Computed values

Within DFT-r2SCAN, AgMg8Hg7Te16 [P-4] is found to have a net moment of 0.00 μB/atom.
Within DFT-r2SCAN, Ac2FLa6NO10 [Pm] is found to have an energy of formation of -3.50 eV/atom.
Within DFT-r2SCAN, Ba2SnB6O12 [R-3] is found to have a net moment of 0.00 μB/atom.
BBiO3 [Cc] was studied in DFT-r2SCAN, where its shear modulus equals 39 GPa and its Young's modulus equals 100 GPa.
Mo3Ni7P11S2Ta2 [P3m1] was studied in DFT-r2SCAN, where its density equals 6.93 g/cm³, its energy above competing phases equals 18 meV/atom, its cohesive energy equals 5.01 eV/atom and its states at Fermi level equals 0.34 per eV per atom.
RbCa2La2BiFe2TiO12 [P-1] was studied in DFT-r2SCAN, where its bulk modulus equals 69 GPa.
Within DFT-r2SCAN, CdCu2GeS2Se2 [C2] is found to have an electronic permittivity by r2SCAN of 9.71.
the As2BeGe (110) surface [Pna21] was studied in DFT-r2SCAN, where its surface energy equals 0.83 J/m2.
Within DFT-PBEsol, Zr9Be8PbSi8Bi [P3m1] is found to have a net moment of 0.00 μB/atom.
Measurements on GeMg2O4 (Fd-3m) find a volume of 10.01 Å³/atom (diffraction). Within DFT-HSE06, spinel GeMg2O4 is found to have a volume of 10.0 Å³/atom.
AgCeCu4 [F-43m] was studied in DFT-r2SCAN, where its density equals 9.01 g/cm³, its energy above competing phases equals -20 meV/atom, its cohesive energy equals 3.89 eV/atom and its states at Fermi level equals 0.64 per eV per atom.
Within r2SCAN+U, Ba2MoO6Sc [I4/mmm] is found to have a largest atomic moment of 0.51 μB, a magnetisation of 0.00 T and a lead of parallel spins over the best other order of -19 meV per magnetic atom.